First-principles data

1. Pd4Au3Ag2Sn3 (space group P-3m1, #164): MACE-MPA-0 (machine-learned potential) volume 18 Å³/atom
2. TaTi2C3 (space group P-6m2): SevenNet-l3i5 (machine-learned potential) volume 12 Å³/atom
3. wurtzite Si0.5Ge0.5: optB88-vdW volume 22 Å³/atom
4. PdTe2 (space group P-3m1, #164), under biaxial strain of -1% in the (0001) plane: MACE-MPA-0 (machine-learned potential) volume 25 Å³/atom; vs experiment: unstrained PdTe2 (P-3m1): volume = 23.90 Å³/atom (113 K, diffraction)
5. K2PbCdCl6 (space group P4/mmm, #123): SevenNet-l3i5 (machine-learned potential) volume 33 Å³/atom
6. Ni3Cu4 (space group C2/m, #12), uniaxial strain ∥ [010]: +0.5%: MEAM (force field) volume 11 Å³/atom
7. ordered Ta0.5Nb0.5O2 (space group Pmmm, #47), pressurized to 6 GPa: MACE-MPA-0 (machine-learned potential) volume 12 Å³/atom
8. berthierite (FeSb2S4), pressurized to 4 GPa: PBEsol volume 18 Å³/atom; vs experiment: FeSb2S4 (Pnma) at ambient pressure: volume = 21.77 Å³/atom (diffraction)
9. CsCl-type TiRu, under biaxial strain of -2.4% in the (001) plane: PBE volume 14 Å³/atom; vs experiment: unstrained TiRu (Pm-3m): volume = 14.42 Å³/atom (diffraction)
10. 24R-SiC (space group R3m), -0.75% biaxial strain in the (0001) plane: Tersoff (force field) volume 10 Å³/atom; vs experiment: unstrained SiC (24-layer polytype, R3m): volume = 10.37 Å³/atom (diffraction)
11. Ge2BiSb3Te8 (space group Pm), +2% biaxial strain in the (001) plane: rev-vdW-DF2 volume 32 Å³/atom
12. YSc2InN4 (space group P4mm), at 2.5 GPa: PBE volume 13 Å³/atom
13. Ag2ZnPbS4 (space group I-42m, #121): r2SCAN volume 24 Å³/atom
14. LaYLu2O6 (space group R32, #155), pressurized to 8 GPa: PBE volume 14 Å³/atom
15. wurtzite MgTe, under biaxial strain of +0.8% in the (11-20) plane: PBE volume 35 Å³/atom; vs experiment: unstrained MgTe (P63mc): volume = 33.00 Å³/atom (diffraction)
16. B1 LaAs: PBEsol volume 29 Å³/atom; vs experiment: volume = 29.09 Å³/atom (diffraction)
17. sulvanite-type Cu3TaTe4: r2SCAN volume 27 Å³/atom
18. WNiAl3 (space group I4mm, #107), pressurized to 2.5 GPa: SevenNet-l3i5 (machine-learned potential) volume 14 Å³/atom
19. Sr2In2SnPb (space group P3m1, #156): PBE volume 34 Å³/atom
20. ordered W0.5Mo0.5O3 (space group P21, #4), uniaxial strain ∥ [010]: -2.25%: PBEsol volume 14 Å³/atom
21. Mg3GeO4 (space group Cm, #8): LDA volume 11 Å³/atom
22. Si (space group Ia-3, #206): MACE-MPA-0 (machine-learned potential) volume 18 Å³/atom; vs experiment: volume = 18.26 Å³/atom (diffraction)
23. Ga5AlP2As4 (space group R3, #146), pressurized to 2 GPa: PBEsol volume 21 Å³/atom
24. Sb2Ga2PAs3 (space group R3m, #160): SevenNet-0 (machine-learned potential) volume 28 Å³/atom
25. MgGeO3 ilmenite: PET-OMat-S (machine-learned potential) volume 10 Å³/atom; vs experiment: volume = 9.67 Å³/atom (diffraction)
26. CoF2 (space group P42/mnm, #136): PBEsol volume 11 Å³/atom; vs experiment: volume = 11.68 Å³/atom (diffraction)
27. PtAl4 (space group Ccce, #68): PET-OMAD-S (machine-learned potential) volume 17 Å³/atom
28. Mo3Mn3IrPt (space group Pm, #6): LDA volume 13 Å³/atom
29. CsLaTi2Te6 (space group P-6m2, #187): PBEsol volume 30 Å³/atom
30. CuGaO2 (space group I4mm, #107), pressurized to 12 GPa: r2SCAN+D3(BJ) volume 11 Å³/atom; vs experiment: CuGaO2 (R-3m) at ambient pressure: volume = 11.32 Å³/atom (diffraction)
31. quartz-type BPO4 (space group P3121), +3% biaxial strain in the (0001) plane: PBEsol volume 10 Å³/atom; vs experiment: unstrained BPO4 (P3121): volume = 9.48 Å³/atom (diffraction)
32. AgIn (space group P4/mmm, #123): PW91 volume 21 Å³/atom